Simulation summary

Formula; Space group; System; measured; Theory; Aggregate compressional wave velocity VP [km s⁻¹]; Shear sound speed (polycrystalline) [km s⁻¹]; ΘD (elastic) [K]
fluorite-type LuH2; Fm-3m; -; Debye temperature 361 K; PET-OMAD-S (machine-learned potential); 5.011; 3.205; 482.9
Ti2VB6; R-3m; -; -; DFT-PBEsol; 11.39; 7.364; 1197
gamma-copper(I) iodide; -; -; longitudinal speed of sound 2.797 km/s (zincblende, single crystal, 300 K, Hill average of single-crystal constants, ultrasonic pulse), Debye temperature 181 K (zincblende); GFN1-xTB (tight binding); 3.773; 1.786; 193.2
ZrW3N4; Pm-3m, no. 221; -; -; PET-OMAD-S (machine-learned potential); 6.131; 2.864; 440.0
RuCuAl; F-43m; -; -; PET-OMAD-S (machine-learned potential); 5.072; 1.600; 221.7
A15 Ti3Sb; -; -; Debye temperature 251 K (polycrystal, calorimetric, T³ term of the low-temperature heat capacity); PET-OMAD-S (machine-learned potential); 4.963; 2.364; 307.3
rock-salt BaSe; Fm-3m; -; -; DFT-PBEsol; 3.719; 2.111; 213.3
B1 yttrium monosulfide; -; at p = 1.5 GPa; "YS (Fm-3m): longitudinal speed of sound 5.79 km/s (from the elastic constants, on a single crystal); YS (NaCl structure, Fm-3m) at ambient pressure: Debye temperature 387 K (from elastic constants); YS (NaCl type, Fm-3m) at ambient pressure: transverse speed of sound 3181 m/s (polycrystal)"; PET-OMAD-S (machine-learned potential); 5.651; 2.908; 357.0
RhPt; P4/mmm, no. 123; -; -; DFT-PBEsol; 5.156; 2.691; 369.7
cubic boron nitride; -; -; longitudinal speed of sound 16420 m/s, or 16.42 km/s (zinc blende, average calculated from measured elastic moduli), transverse speed of sound 11200 m/s (zinc blende, orientational average, inelastic X-ray scattering), Debye temperature 1700 K (zincblende); PET-OMAD-S (machine-learned potential); 15.20; 9.790; 1776
germanium-I; -; at p = 0.5 GPa; Ge (Fd-3m) at ambient pressure: longitudinal speed of sound 5400 m/s, transverse speed of sound 3.1 km/s (293 K), Debye temperature 374 K (compiled low-temperature limit); DFT-PBEsol; 5.040; 3.025; 352.2
HfIr3; Pm-3m; -; -; PET-OMAD-S (machine-learned potential); 4.780; 2.699; 361.8